Formula & Symmetry & System & Theory & Result & experimental value \\
\hline
orthorhombic Cr$_{4}$N & No. 43 & - & r²SCAN & lattice constant a 8.542 Å; lattice constant b 9.315 Å; lattice constant c 5.196 Å; density 7.134 g/cm³; mean distance to the nearest neighbour 1.902 Å; shortest distance between two atoms 1.898 Å & - \\
K2NiF4-type Ba$_{2}$ZrO$_{4}$ & - & Rh substitutional on Zr (Rh$_{Zr}$), site fraction 1/5 & GGA-PBEsol & lattice constant a 4.130 Å; lattice constant c 13.29 Å; mean distance from the doped site to its 6 nearest neighbours 2.011 Å; change in volume per atom -2.257 % & - \\
TiCoGe & - & (10-10) film, about 10 Å thick (on the ordered crystal's own axes) & GGA-PBEsol & lattice constant a 3.967 Å; lattice constant b 5.962 Å; mean distance to the nearest neighbour 2.395 Å; height between the outermost atoms 9.234 Å & - \\
monoclinic ordered Sn$_{0.125}$Ge$_{0.6875}$Si$_{0.1875}$ & No. 6 & Al substitutional on Ge (Al$_{Ge}$) (site 1 of 11), 9.09% Al substitution & r²SCAN & lattice constant a 7.081 Å; lattice constant b 4.043 Å; lattice constant c 13.49 Å; mean distance from the doped site to its 4 nearest neighbours 2.500 Å; change in volume per atom 0.423 % & - \\
tetragonal MgTi$_{2}$Ir$_{2}$Co$_{2}$Al & No. 115 & Zn substitutional on Al (Zn$_{Al}$), site fraction 1/4 & r²SCAN & lattice constant a 4.261 Å; lattice constant c 6.022 Å; mean distance from the doped site to its 8 nearest neighbours 2.611 Å; change in volume per atom -0.175 % & - \\
monoclinic Cd$_{4}$HgS$_{2}$Se$_{3}$ & No. 8 & - & r²SCAN & lattice constant a 22.22 Å; lattice constant b 4.279 Å; lattice constant c 6.038 Å; density 5.720 g/cm³; mean distance to the nearest neighbour 2.583 Å; β of the conventional cell 105.8 ° & - \\
WTi2VC4 & P-1 & Cr substituting for W, 1 in 4 & r²SCAN & lattice constant a 3.019 Å; lattice constant b 5.227 Å; lattice constant c 5.250 Å; mean distance from the doped site to its 6 nearest neighbours 2.120 Å; change in volume per atom -0.865 % & - \\
monoclinic In$_{3}$GaS$_{4}$Te$_{2}$ & No. 8 & - & r²SCAN & lattice constant a 13.72 Å; lattice constant b 4.023 Å; lattice constant c 11.92 Å & - \\
tetragonal UCu$_{2}$Si$_{2}$ & No. 129 & - & GGA-PBEsol & lattice constant a 3.996 Å; lattice constant c 9.520 Å & - \\
tetragonal SrMg$_{6}$Al$_{2}$ & No. 123 & K substitutional on Sr (K$_{Sr}$), site fraction 1/4 & r²SCAN & lattice constant a 4.697 Å; lattice constant c 10.01 Å; mean distance from the doped site to its 16 nearest neighbours 3.665 Å; change in volume per atom 0.758 % & - \\
trigonal Ga$_{5}$Al$_{3}$N$_{5}$P$_{3}$ & No. 156 & Ge substitutional on Ga (Ge$_{Ga}$) (site 4 of 5), site fraction 1/15 & r²SCAN & lattice constant a 3.405 Å; lattice constant c 22.63 Å; mean distance from the doped site to its 4 nearest neighbours 2.154 Å; change in volume per atom 0.585 % & - \\
orthorhombic NaCN$_{4}$H$_{3}$O & No. 51 & - & HSE06+D3 & lattice constant a 6.325 Å; lattice constant b 5.792 Å; lattice constant c 5.582 Å & a = 6.4, b = 5.837, c = 5.608 Å (low-temperature X-ray diffraction, on the paper's own axes) \\